{"formula": "Ti4Ni4GeSi3", "sg": "Pm", "case": "+6.75% shear strain between [010] and [001]", "xc": "DFT-r2SCAN", "density of states within about 0.4 eV of the Fermi energy [states/eV per atom]": 0.483, "strain energy per atom [meV/atom]": 21.86, "shear stress τ [GPa]": 7.875}
{"formula": "Cu2InScO4", "sg": "P-3m1", "xc": "r²SCAN+D3(BJ)", "wavenumber of the lowest-lying optical phonon at the Brillouin zone centre (negative if imaginary) [cm^-1]": 44.24}
{"formula": "Sc5In2N7", "sg": "I4/mmm", "case": "+1% isotropic strain within the (110) plane", "xc": "DFT-PBE", "average volume per atom [Å³/atom]": 12.2}
{"formula": "Ga3AlN4", "sg": "Amm2", "case": "under uniaxial strain of +1% in the [010] direction", "xc": "MACE-MPA-0 (machine-learned potential)", "strain energy per atom [meV/atom]": 0.905, "tension-positive uniaxial stress [GPa]": 2.530}
{"formula": "Hg4Zn2Se3Te3", "sg": "Pm", "case": "+1% isotropic strain within the (100) plane", "xc": "Stillinger-Weber (force field)", "average volume per atom [Å³/atom]": 29.1}
{"formula": "InGaSeTe", "sg": "R3m", "case": "(0001)-plane biaxial strain: -3%, cell clamped out of plane", "xc": "PBE+D3(BJ)", "remark": "without LO-TO splitting", "highest-frequency Γ mode without LO–TO splitting [cm^-1]": 260}
{"formula": "Al3AsSb2", "sg": "Cm", "xc": "DFT-PBEsol", "conduction-band effective mass [m₀]": 0.10}
{"formula": "Cu2ZnSnS4", "sg": "I-42m", "case": "-0.8% uniaxial strain along [001]", "xc": "DFT (LDA)", "average volume per atom [Å³/atom]": 19.2, "experiment": "unstrained Cu2ZnSnS4 (I-4): volume = 20.02 Å³/atom (293 K, diffraction)"}
{"formula": "VNiP", "sg": "F-43m", "xc": "DFT-PBEsol", "magnetic moment per atom [μ_B/atom]": 0.58}
{"formula": "TiRuIrAl", "sg": "P4mm", "xc": "DFT-PBEsol", "C44 [GPa]": 122.5, "VRH Poisson's ratio": 0.312, "isotropic aggregate V_P [km s⁻¹]": 5.822, "transverse wave speed c_T in a polycrystalline solid [km s⁻¹]": 3.043, "Θ_D (elastic) [K]": 422.3}
{"formula": "zinc silicon nitride", "sg": "P-6m2", "xc": "r²SCAN+D3(BJ)", "unit cell dimension a [Å]": 3.117, "unit-cell parameter c [Å]": 5.400, "D_calc [g/cm3]": 4.441, "nearest-neighbor distance averaged over all atoms [Å]": 1.799}
{"formula": "HfZr3C2N2", "sg": "Pmm2", "case": "on the lattice of HfTi3C2N2", "xc": "DFT-PBEsol", "density of states within about 0.2 eV of the Fermi energy [states/eV per atom]": 0.174}